{"compound": "Sc3ZrAs2", "space_group": "P-4m2", "method": "PET-MAD-S 1.6 (machine-learned potential)", "heat of formation [eV/atom]": -1.1}
{"compound": "Cu2TeBr6", "space_group": "R-3", "method": "rev-vdW-DF2", "computed VBM–CBM gap [eV]": 1.0}
{"compound": "Rh6Li3Si2Ge", "space_group": "Immm", "method": "DFT (PBEsol)", "longitudinal wave velocity of the polycrystalline aggregate [km/s]": 6.329, "aggregate shear-wave velocity VS [km/s]": 3.585, "Debye characteristic temperature from elastic data [K]": 519.1}
{"compound": "Zn3Ca2Si", "space_group": "R-3m", "method": "DFT (PBEsol)", "heat of formation [eV/atom]": -0.3}
{"compound": "Cu4V", "space_group": "C2/m", "method": "hybrid DFT (HSE06)", "remark": "not the ground state", "mean atomic volume [Å3/atom]": 13}
{"compound": "NiFe2Mn2", "space_group": "I4mm", "system": "uniaxial strain ∥ [001]: -0.5%", "method": "DFT (r2SCAN)", "average DOS within approximately ±0.2 eV of the Fermi level [states/eV per atom]": 0.586, "spin polarization near the Fermi level [%]": -52.25, "highest spin moment of any atom [Bohr magnetons]": 3.855, "energy difference ΔE with respect to the unstrained lattice [meV atom⁻¹]": -0.003, "uniaxial stress (tension positive) [GPa]": -0.061}
{"compound": "C15 Cr2Ti", "method": "HSEsol", "mean atomic volume [Å3/atom]": 13, "experiment": "Cr2Ti (P63/mmc): volume 14.05 Å³/atom (diffraction)"}
{"compound": "YHfRuAg", "space_group": "P4mm", "method": "DFT (r2SCAN)", "ρ(300 K) [μΩ-cm]": 25}